MgCaGeO$_{4}$ olivine
functional: HSE06
calculated band gap: 5.56 eV

CdSnBiSb (R3m)
functional: r²SCAN+rVV10
bulk modulus: 40 GPa

CrVO4-type VPO4 (Cmcm)
functional: r²SCAN+U
largest atomic moment: 1.52 μB
magnetisation: 0.00 T
lead of parallel spins over the best other order: -22 meV per magnetic atom
expt.: ordered moment = 0.8 μB (for V, at 2 K, by neutron diffraction, on a powder)

Sc$_{5}$GeTe$_{4}$ (I4/m, No. 87)
functional: r²SCAN
shear modulus: 37 GPa
Young's modulus: 94 GPa

Fe$_{2}$YSiC (Cmcm, No. 63), (110) surface
functional: r²SCAN+rVV10
work function: 2.99 eV

Au$_{4}$Pd$_{4}$Ta (I4/mmm, No. 139), (110) surface
functional: RPA, on RPBE's structures
adsorption energy of H in the RPA: 0.06 eV

fcc arsenic, no spin
functional: r²SCAN
formation energy: 0.76 eV per atom
expt.: As (yellow): formation enthalpy = 14.6 kJ/mol (298 K)

MoZrO$_{4}$ (P$\bar{1}$, No. 2)
functional: r²SCAN
calculated least direct gap: 0.68 eV

ordered MgTe$_{0.25}$Se$_{0.75}$ (R3m, No. 160), (11$\bar{2}$0) surface
functional: r²SCAN+rVV10
surface energy: 0.55 J/m²

Li2Pd5Te (I4/mmm)
functional: r²SCAN
bulk modulus: 122 GPa

MoPt2Si3 (Pmc21), neutral Pt vacancy, Pt-rich
functional: r²SCAN
formation energy: 2.45 eV

Cu$_{3}$Ni$_{7}$ (C2/m, No. 12)
functional: PBEsol
bulk modulus: 212 GPa

PrHI$_{2}$ (R3m, No. 160), neutral praseodymium vacancy
functional: r²SCAN
remark: 4f moments left out
change of the net moment by a vacancy: 1 μB

MgSc2S4 (Fd-3m)
functional: r²SCAN
formation energy: -2.06 eV per atom

BiZrO4 (P-1), (01-1) surface
functional: r²SCAN
surface energy: 0.70 J/m²

LiLa2ReO6 (P21/c)
functional: r²SCAN+rVV10
calculated band gap: 0.39 eV

CaNaAs (P4/nmm, No. 129), (001) surface
functional: r²SCAN+rVV10
remark: perhaps lowered by a distortion
surface energy: 0.44 J/m²

Sn$_{5}$Te$_{6}$ (C2/m, No. 12), (10$\bar{1}$) surface
functional: r²SCAN+rVV10
work function: 4.71 eV

RuIn$_{24}$As$_{7}$Se$_{24}$ (P1, No. 1)
functional: r²SCAN+rVV10
remark: the magnetic order is undecided
magnetic moment: 0.02 μB per atom

MoNa$_{3}$N$_{3}$ (Cc, No. 9)
functional: HSE06
calculated least direct gap: 2.54 eV

IrSb (P6$_{3}$/mmc, No. 194)
functional: r²SCAN
bulk modulus: 178 GPa

ordered ZnTe$_{0.8}$Se$_{0.2}$ (I$\bar{4}$, No. 82), (211) surface
functional: r²SCAN+rVV10
surface energy: 0.61 J/m²

Li2WF6 (P-31m)
functional: r²SCAN+U
density: 5.39 g/cm³
energy above competing phases: -42 meV/atom

AlCdCuTe$_{3}$ (Cc, No. 9), (22$\bar{1}$) surface
functional: r²SCAN
surface energy: 0.40 J/m²